First-principles data

Compound, Symmetry, System, Theory, Remark, Result, lab value
K2PdS3, C2/m, -, DFT (PBEsol), -, calculated bandgap 0.7 eV, -
stannite Cu2CdSiTe4, I-42m, "+1.5% biaxial strain in the (001) plane, other dimensions held", DFT (PBEsol), without LO-TO splitting, maximum zone-center phonon frequency (no LO-TO splitting) 335 cm⁻¹, -
YAg2Si2, I4/mmm, -, MS2, -, electronic density of states near the Fermi level (within about 0.2 eV) 0.200 states/eV per atom, -
t-lanthanum vanadate, -, at 1.5 GPa, hybrid DFT (HSE06), -, calculated minimum direct band gap 4.627 eV, -
beryllium selenide (BeSe), P4/nmm, +0.5% uniaxial strain along [100], PET-OMAD-S+D3(BJ) (machine-learned potential), without LO-TO splitting, maximum zone-center phonon frequency (no LO-TO splitting) 618 cm⁻¹, "BeSe (F-43m): highest zone-centre phonon 501 cm⁻¹ (film, Raman scattering)"
KRbSnCl6, P3m1, -, PET-MAD-S 1.6 (machine-learned potential), doubtful: the cell and its end members may not have kept one structure, mixing energy relative to Rb2SnCl6 and K2SnCl6 in the P-3m1 structure 0.279 meV per atom, -
RuO2, P42/mnm, -, PBEsol+DMFT, -, largest local d moment surviving at long times in the paramagnet 0.678 μ_B; highest instantaneous on-site magnetic moment of the d electrons 1.668 μ_B; quasiparticle mass renormalization 1.717, -
Ca2Cu2AsSb, P-6m2, -, MS-PBEl, -, cell volume per atom 22 Å3/atom, -
CsSnH, P21/m, -, HISS+SOC, -, calculated bandgap 1.1 eV, -
Au2ZnSiO4, I-4, -, DFT (PBEsol), -, heat of formation -1.1 eV per atom, -
SnGeSeTe, Pmc21, -, r²SCAN+rVV10, -, harmonic average of the effective mass of holes over crystal directions 0.332 m_0; modulus of rigidity (Hill average) 18.52 GPa; Young's modulus (Voigt–Reuss–Hill average) 44.97 GPa; Poisson's ratio (Voigt–Reuss–Hill average) 0.214, -
Sc2RuCo3, R-3m, -, DFT (PBEsol), without LO-TO splitting, maximum zone-center phonon frequency (no LO-TO splitting) 325 cm⁻¹, -
AgTlS, P4/nmm, -, rev-vdW-DF2, -, elastic stiffness c13 31.58 GPa; elastic stiffness c33 39.03 GPa; elastic stiffness c44 1.38 GPa; Poisson's ratio (Voigt–Reuss–Hill average) 0.425, -
ZrCdGa2, P4/mmm, -, hybrid DFT (HSE06), -, minimum optical phonon frequency ω_min at the Γ point (imaginary modes negative) 115.2 cm⁻¹, -
SrLi2, P6/mmm, -, DFT (LDA), -, calculated bandgap 0.0 eV, -
Zr2AgAuZn2, P-6m2, at 5 GPa, SOGGA, -, electronic density of states near the Fermi level (within about 0.2 eV) 0.491 states/eV per atom, -
AlGa4P4Sb, R3m, -, DFT (r2SCAN), -, cell volume per atom 22 Å3/atom, -
InGaSc2N4, R3m, -, DFT (PBEsol), without LO-TO splitting, maximum zone-center phonon frequency (no LO-TO splitting) 677 cm⁻¹, -
Mg3In2O6, R3m, -, r²SCAN+D3(BJ)-ATM, -, calculated minimum direct band gap 2.168 eV, -
YAlCO, P63mc, -, HSE12s, -, calculated minimum direct band gap 3.131 eV, -
BaSrPtSi, R3m, on the lattice of BaSrPtGe, SCAN, -, electronic density of states near the Fermi level (within about 0.2 eV) 0.687 states/eV per atom; mean carrier speed at the Fermi energy 3.010 10⁵ m/s, -
ordered Rb0.5Na0.5O3, C2/m, -, DFT (LDA), doubtful: it includes the strain energy of another functional's geometry, heat of formation -0.8 eV per atom, -
ordered HgS0.75Se0.25, Pmn21, -, DFT (PBEsol), -, compression modulus 57 GPa, -
Ru2Al3, I4/mmm, -3% biaxial strain in the (110) plane, DFT (r2SCAN), -, electronic density of states near the Fermi level (within about 0.2 eV) 0.228 states/eV per atom; strain energy Es 33.83 meV per atom; mean in-plane stress σ∥ (positive = tensile) -14.37 GPa, -
CaMgZn2Al, I-4m2, -, DFT (r2SCAN), without LO-TO splitting, maximum zone-center phonon frequency (no LO-TO splitting) 272 cm⁻¹, -
In3BN2P2, P-4m2, -, DFT (r2SCAN), -, electronic density of states near the Fermi level (within about 0.2 eV) 0.097 states/eV per atom, -
PdRh3, P4/mmm, -, PET-OMat-S (machine-learned potential), -, heat of formation 0.0 eV per atom, -
Mg3Cu2In, P4/mmm, -, OFR2, -, cell volume per atom 17 Å3/atom, -
LuPd4In, F-43m, on the lattice of LuCu4In, DFT (r2SCAN), -, electronic density of states near the Fermi level (within about 0.2 eV) 0.467 states/eV per atom, -
Ti5TaAl2C4, P3m1, -, DFT (PBEsol), without LO-TO splitting, maximum zone-center phonon frequency (no LO-TO splitting) 678 cm⁻¹, -
Cu8Ga, I4/mmm, -, PET-OMat-S (machine-learned potential), -, cell volume per atom 12 Å3/atom, -
La4Zr4BiPb3, I4mm, -, PET-MAD-S 1.6 (machine-learned potential), -, transverse acoustic velocity vT in polycrystalline form 1.895 km/s; Debye temperature ΘD from the average sound velocity 203.9 K, -